First-principles data

At the DSH level, ZnAg3KC6N6 (P312) shows a calculated lowest direct band-gap energy E_dir of 5.824 eV.
At the HSE06 level, CuMn4C2As (P-6m2) (remark: doubtful) shows an incompressibility of 62 GPa.
At the r²SCAN level, Al7Ni2Nb2Ta (Cm) shows a volume of 15 Å³/atom.
At the PBEsol0 level, ZnLiRbS2 (I-4m2) shows a calculated lowest direct band-gap energy E_dir of 4.394 eV.
According to AM05, SnSrS2 (R-3m) has a reciprocal of the direction-averaged inverse hole effective mass of 0.345 m_e and an E − E(Amm2) of 39.53 meV/atom.
At the MACE-MPA-0 (machine-learned potential) level, Al2CdZr (P4/mmm) shows a Hill shear modulus of 60.19 GPa, a VRH Young's modulus of 149.5 GPa, an elastic constant C11 of 155.8 GPa, an elastic constant C12 of 69.32 GPa, an elastic constant C13 of 64.53 GPa and an elastic constant C33 of 160.7 GPa.
According to HSE06, MgAg2MnO4 (P2/m) has a lattice parameter a of 5.223 Å, a cell parameter along the b axis of 2.969 Å, a lattice parameter c of 6.391 Å, a crystallographic density D_x of 6.283 g/cc, a mean nearest-neighbour distance of 1.965 Å and a conventional-cell β of 106.8 °.
At the HSE06 level, chalcostibite CuSbS2 (Pnma) (-3.6% uniaxial strain along [010]) shows a volume of 21 Å³/atom. In experiments on unstrained CuSbS2 (Pnma), the volume is 20.69 Å³/atom (diffraction).
According to r2SCAN-L, LaO2 (Fm-3m) has a volume of 16 Å³/atom.
According to B1WC, LiNbO3-type TiZnO3 (R3c) (+2.25% shear strain between [0001] and [1-100]) has a calculated lowest direct band-gap energy E_dir of 4.409 eV. Experimentally, unstrained TiZnO3 (R-3) has a band gap of 3.06 eV.
According to PET-MAD-S 1.6 (machine-learned potential), AlAg2BaTe4 (I-42m) (remark: without LO-TO splitting) has a maximum zone-center phonon frequency (no LO-TO splitting) of 304 1/cm.
At the HSE06 level, CuHfSiAs (P4/nmm) (+0.75% shear strain between [001] and [100]) shows a density of states within about 0.2 eV of the Fermi energy of 0.102 states/eV per atom.
According to WC, Bi4Sc2Ba3 (C2/m) has a calculated energy band gap of 0.4 eV.
At the SevenNet-l3i5 (machine-learned potential) level, Ca3BaO12 (C2) shows a Hill shear modulus of 21.30 GPa, a VRH Young's modulus of 57.38 GPa, a Poisson's ratio ν_H in the Hill approximation of 0.347, a v_L (polycrystal) of 5.254 km s⁻¹, a polycrystalline transverse sound velocity of 2.545 km s⁻¹ and a Debye temperature from elastic constants of 351.7 K.
According to PBEsol+DMFT, Cu7Nb (Fm-3m) has a max. long-lived d moment (PM state) of 1.074 μB and a largest instantaneous d-shell magnetic moment of 2.032 μB.
At the r²SCAN level, CdAgSeF (P4/nmm) shows an E_f of -1.0 eV/atom.